[LDA] Zn3SiGe2C3S3 (P31c, No. 159): hole mass (harmonic mean over directions) = 0.497 m_e
[r2SCAN] Al5B2P5As2 (Imm2, No. 44): hole mass (harmonic mean over directions) = 0.408 m_e
[PBEsol] Ga2Mn2Y2Si (C2/m, No. 12) (remark: without LO-TO splitting): highest zone-center phonon frequency = 484 cm⁻¹
[HISS] GdO2 (Fm-3m, No. 225): density of states within about 0.2 eV of the Fermi level = 0.627 states/eV per atom, spin polarisation near the Fermi level = 100 %, largest spin moment on one atom = 6.940 μB, energy relative to the C2/m structure = 578.3 meV/atom
[PBEsol] HfSrGe2O6 (F-43m, No. 216), at the lattice parameters of SrHfPb2O6 (remark: doubtful): mean electron effective mass = 0.41 electron masses
[PBEsol] Pt5Co (P4/mmm, No. 123): net magnetic moment = 0.5 μB per atom
[HISS] MoOF4 (C2/c): calculated smallest direct gap = 6.433 eV
[PBEsol] MnFe5Ni2 (I4/mmm): formation energy = 0.1 eV per atom
[HSE06] M-type LuTaO4 (C2/c), +2% biaxial strain in the (100) plane: longest distance from Ta to its first shell of neighbours = 1.943 Å, strain normal to the (100) plane = -1.279 %
[r2SCAN] Al4CdSb4O (R3m, No. 160): volume = 27 Å³ per atom
[PET-MAD-S 1.6 (machine-learned potential)] Ga2AlHf6N3 (C2/m, No. 12): volume = 16 Å³ per atom
[PBEsol] barium tetragermanate (P321, No. 150): volume = 13 Å³ per atom [measured: BaGe4O9 (P3): volume 13.17 Å³/atom (diffraction)]